Simulation summary

Calculations on CdIrF$_{6}$ (R-3) with r2SCAN meta-GGA (remark: the magnetic order is undecided) yield a largest atomic moment of 0.52 μB, a magnetisation of 0.10 T and a lead of parallel spins over the best other order of 0.0 meV per magnetic atom.
Calculations on C15 ZrFe2 (Fd-3m) with r2SCAN meta-GGA yield a largest atomic moment of 2.51 μB, a magnetisation of 0.93 T, a size of the spin polarisation at Fermi level of 11 % and a lead of parallel spins over the best other order of 101 meV per magnetic atom. Experimentally, it has an ordered moment of 2.11 μB (single crystal, for Fe, 4.2 K, polarized and unpolarized neutron diffraction) and a saturation moment per atom of 1.07 μB (C15).
Calculations on NbFe$_{4}$Al$_{5}$ (C2/m) with DFT (PBEsol) (remark: the magnetic order is undecided) yield a largest atomic moment of 0.08 μB, a magnetisation of 0.00 T, a size of the spin polarisation at Fermi level of 28 % and a lead of parallel spins over the best other order of 0.0 meV per magnetic atom.
With r2SCAN+rVV10, we obtain for GdCl2 (R3m) (remark: the magnetic order is undecided) a largest atomic moment of 7.30 μB, a magnetisation of 1.20 T and a lead of parallel spins over the best other order of 0.0 meV per magnetic atom.
Calculations on KV$_{2}$SiO$_{6}$ (Cc) with r2SCAN+U yield a largest atomic moment of 1.50 μB, a magnetisation of 0.28 T and a lead of parallel spins over the best other order of 11 meV per magnetic atom.
Calculations on Cs$_{3}$CoFeO$_{5}$ (Cmc2$_{1}$) with r2SCAN+U yield a largest atomic moment of 3.49 μB, a magnetisation of 0.00 T and a lead of parallel spins over the best other order of -387 meV per magnetic atom.
Calculations on Ni3Mn2Ce (#65) with r2SCAN meta-GGA yield a largest atomic moment of 3.55 μB, a magnetisation of 0.93 T and a size of the spin polarisation at Fermi level of 60 %.
Calculations on MgFeF$_{6}$ (P4$_{2}$nm) with r2SCAN meta-GGA yield a largest atomic moment of 3.17 μB, a magnetisation of 0.00 T and a lead of parallel spins over the best other order of -2 meV per magnetic atom.
With r2SCAN meta-GGA, we obtain for Co2NiPt (P4/mmm) a largest atomic moment of 2.12 μB, a magnetisation of 1.24 T, a size of the spin polarisation at Fermi level of 56 % and a lead of parallel spins over the best other order of 114 meV per magnetic atom.
With DFT (PBE), we obtain for Cr$_{2}$Ni$_{3}$Ga$_{2}$B$_{2}$ (Cmmm) a largest atomic moment of 0.60 μB, a magnetisation of 0.00 T, a size of the spin polarisation at Fermi level of 0.0 % and a lead of parallel spins over the best other order of -6 meV per magnetic atom.
Calculations on Ba$_{3}$Cu$_{2}$ZnAs$_{3}$ (P-62m) with DFT (PBE) yield a largest atomic moment of 0.07 μB, a magnetisation of 0.05 T, a size of the spin polarisation at Fermi level of 73 % and a lead of parallel spins over the best other order of 29 meV per magnetic atom.
Calculations on Pu(OH)$_{3}$ (P6$_{3}$) with r2SCAN+rVV10 (remark: the magnetic order is undecided) yield a largest atomic moment of 4.51 μB, a magnetisation of 0.89 T and a lead of parallel spins over the best other order of 0.0 meV per magnetic atom.